orthorhombic Rb2CeBr5 (space group Pnma) was studied in r2SCAN+U, where its computed smallest valence-to-conduction band separation at the same k-point equals 2.00 eV.
β-BeO was studied in HSE06 hybrid DFT, where its computed smallest valence-to-conduction band separation at the same k-point equals 9.23 eV and its mass per unit volume equals 2.94 g/cm³. Experimentally, it has a density of 2.69 g/cm³ (β, tetragonal, theoretical density, high-temperature phase). Experimentally, BeO (P63mc) has a band gap of 10.6 eV.
rhombohedral KTaO3 (space group R-3) was studied in HSE06 hybrid DFT, where its computed smallest valence-to-conduction band separation at the same k-point equals 6.36 eV. Experimentally, KTaO3 (Pm-3m) has a smallest direct gap of 4.35 eV (single crystal, spectroscopic ellipsometry).
Within HSE06 hybrid DFT, tetragonal Li2GaBO4 (space group I-4) is found to have a computed smallest valence-to-conduction band separation at the same k-point of 6.75 eV.